First-principles data

## C₄Cl₄S₃ (P1̄, no. 2), -0.75% biaxial strain in the (001) plane
PBE0 results
computed direct band gap: 4.035 eV

## nickel monoaluminide (R3̄m, no. 166)
EAM (force field) results
cell volume per atom: 12.2 Å³ per atom
lab value: NiAl (Pm-3m): volume 11.96 Å³/atom (diffraction)

## Ta3Ni4 (I4/mmm)
r2SCAN results
computed bandgap: 0.00 eV

## AgSc₂ (I4/mmm, no. 139)
r2SCAN results
formation energy per atom: -0.14 eV per atom

## A15 V3Sn (Pm-3n)
r2SCAN results
K0: 176 GPa

## PbRbIBr₂ (Cmc2₁, no. 36)
PET-OMat-S (machine-learned potential) results
modulus of rigidity (Hill average): 6.37 GPa
aggregate Young's modulus Y (VRH): 16.61 GPa
Poisson's ratio (Voigt–Reuss–Hill average): 0.303
vL (polycrystal): 2.193 km s⁻¹
transverse wave speed cT in a polycrystalline solid: 1.166 km s⁻¹
Debye temperature from elastic wave velocities: 112.4 K

## Cr3MnSe8 (R-3m)
rev-vdW-DF2 results
magnetization M: 0.80 μB per atom

## La2Cu4P3 (I-4m2)
r2SCAN results
cell volume per atom: 17.9 Å³ per atom

## TiY₃N (Pm3̄m, no. 221)
SCAN results
remark: doubtful: it includes the strain energy of another functional's geometry
formation energy per atom: -0.65 eV per atom

## Hg3STe2 (Imm2)
PBEsol results
modulus of rigidity (Hill average): 14.31 GPa
aggregate Young's modulus Y (VRH): 38.92 GPa
Poisson's ratio (Voigt–Reuss–Hill average): 0.360
vL (polycrystal): 2.886 km s⁻¹
transverse wave speed cT in a polycrystalline solid: 1.350 km s⁻¹
Debye temperature from elastic wave velocities: 143.5 K

## Mg2Hg3Zn2Te7 (R3m), -2.25% biaxial strain in the (10-10) plane
r2SCAN results
ε⊥ (normal to the (101̄0) plane): 2.215 %

## AlNb₄GeC₂ (P6̄m2, no. 187)
PET-OMat-S (machine-learned potential) results
K0: 180 GPa

## Ni₂Co₄Ir (R3m, no. 160)
PET-OMat-S (machine-learned potential) results
elastic modulus C44: 90.29 GPa
Poisson's ratio (Voigt–Reuss–Hill average): 0.274
vL (polycrystal): 5.583 km s⁻¹
transverse wave speed cT in a polycrystalline solid: 3.113 km s⁻¹
Debye temperature from elastic wave velocities: 455.6 K

## Cu2MoCl6 (R-3), -1.5% biaxial strain in the (0001) plane
rev-vdW-DF2 results
cell volume per atom: 21.1 Å³ per atom

## BiAu₂LaS₄ (P2/m, no. 10)
PBEsol results
formation energy per atom: -0.63 eV per atom

## Ba3V2O8 (R-3m), +2% biaxial strain in the (0001) plane
PET-OMat-S (machine-learned potential) results
cell volume per atom: 17.2 Å³ per atom
lab value: unstrained Ba3V2O8 (R-3m): volume 15.70 Å³/atom (diffraction)

## PdMnLaSb₂ (P4/nmm, no. 129)
PBEsol results
magnetization M: 0.53 μB per atom

## B₄NP₂As (P3m1, no. 156)
GFN1-xTB (tight binding) results
remark: without LO-TO splitting
highest phonon wavenumber at q = 0 (without LO–TO splitting): 903 1/cm

## SnTiS₄ (P4̄m2, no. 115)
TPSS results
remark: doubtful: it includes the strain energy of another functional's geometry
formation energy per atom: -0.85 eV per atom

## Ga₂PAs (R3̄m, no. 166)
PET-OMat-S+D3(BJ) (machine-learned potential) results
cell volume per atom: 21.8 Å³ per atom

## SnGa4Te7 (Pc)
MACE-MPA-0+D3(BJ) (machine-learned potential) results
cell volume per atom: 33.2 Å³ per atom

## SnGeSi₈ (Imm2, no. 44), -1% uniaxial strain along [001]
PET-MAD-S 1.6 (machine-learned potential) results
cell volume per atom: 21.6 Å³ per atom

## Rh₃Cr₂ (I4/mmm, no. 139)
MS0 results
formation energy per atom: 0.04 eV per atom

## SnCo₂Fe₂ (R3̄m, no. 166)
PBEsol results
crystal density: 9.269 g cm⁻³
⟨dNN⟩: 2.472 Å
a: 4.094 Å
length of lattice vector c: 12.89 Å
average Sn-site bond length (14 nearest neighbors): 2.706 Å

## SnPd₂U₂ (P4/mbm, no. 127)
MS-PBEl results
magnetization M: 0.88 μB per atom

## PbMgSeTe (Pmm2, no. 25)
PBEsol results
crystal density: 6.235 g cm⁻³
⟨dNN⟩: 2.802 Å
a: 4.361 Å
lattice parameter b: 5.880 Å
length of lattice vector c: 4.551 Å
average Pb-site bond length (4 nearest neighbors): 3.033 Å

## BiCsS₂ (R3m, no. 160)
PBEsol results
Debye temperature from elastic wave velocities: 205.0 K

## Ta3Co (Cmmm), at 8 GPa
MACE-MPA-0 (machine-learned potential) results
cell volume per atom: 15.5 Å³ per atom

## tin monoxide (Cmce, no. 64)
r2SCAN+D3(BJ) results
harmonic mean of the directional hole effective masses: 0.743 m_e

## TiCu2Al (Fm-3m)
LDA results
DOS within ~0.2 eV of EF: 0.417 states/eV per atom
⟨vF⟩: 4.975 10⁵ m/s
modulus of rigidity (Hill average): 67.67 GPa
aggregate Young's modulus Y (VRH): 178.4 GPa
elastic modulus C11: 204.1 GPa
elastic modulus C12: 143.8 GPa

## Au₃Ge (Imm2, no. 44)
r2SCAN results
frequency of the lowest Γ-point optical mode (negative values denote imaginary frequencies): 43.01 1/cm

## V₅MnB₈ (C2, no. 5), -1.5% biaxial strain in the (100) plane, other dimensions held
HSE06 results
computed bandgap: 0.00 eV